CaSbO2Cl (space group P2_1/m) (+1% biaxial strain in the (001) plane) was studied in TASK, where its calculated bandgap equals 4.66 eV.
Within MGGAC, MoZrSi2 (space group Pmm2) is found to have a density of electronic states g(E) within roughly 0.2 eV on either side of the Fermi level of 0.435 states/eV per atom and an average Fermi velocity of 5.719 10⁵ m/s.
AlGa5P6 (space group P3m1) was studied in HSE06, where its calculated bandgap equals 2.27 eV.
Within PET-OMat-S (machine-learned potential), InRu2Hf (space group Fm-3m) (remark: without LO-TO splitting) is found to have a highest-frequency Γ mode without LO–TO splitting of 186 1/cm.
Within PBEsol, zinc-blende GaSb (space group F-43m) (+2.25% shear strain between [110] and [001]) is found to have a strain-induced change in total energy of 1.606 meV per atom and a shear stress τ of 0.845 GPa.
Within r²SCAN, Y2In2AlN5 (space group R-3m) is found to have a lowest q = 0 optical phonon frequency ν_opt (minus sign if imaginary) of 77.73 1/cm.
Within WC, Li3BaSr2P3 (space group R32) (remark: doubtful: it includes the strain energy of another functional's geometry) is found to have an energy of mixing ΔE_mix (reference states: LiSrP and LiBaP, both in space group P-6m2) of 6.260 meV per atom.
NiCdLa4O4 (space group Cmmm) was studied in r²SCAN (remark: doubtful: the cell and its end members may not have kept one structure), where its energy of mixing ΔE_mix (reference states: La2CdO2 and La2NiO2, both in space group I4/mmm) equals 16.20 meV per atom.
ordered Hg0.75Zn0.25S0.25Te0.75 (space group R3m) (+1.2% biaxial strain in the (11-20) plane) was studied in r²SCAN (remark: without LO-TO splitting), where its highest-frequency Γ mode without LO–TO splitting equals 262 1/cm.
As measured, Ir2Y (Fd-3m) has a volume of 17.75 Å³/atom (diffraction). Within HSE06, cubic Laves phase Ir2Y is found to have a volume of 17.7 Å^3/atom.
In2Al3P2Sb3 (space group R3m) (at 0.5 GPa) was studied in PET-OMat-S (machine-learned potential), where its lowest q = 0 optical phonon frequency ν_opt (minus sign if imaginary) equals 31.01 1/cm.
ZrW2S2Se4 (space group P-3m1) was studied in r2SCAN+rVV10, where its ΔEf equals -0.75 eV/atom.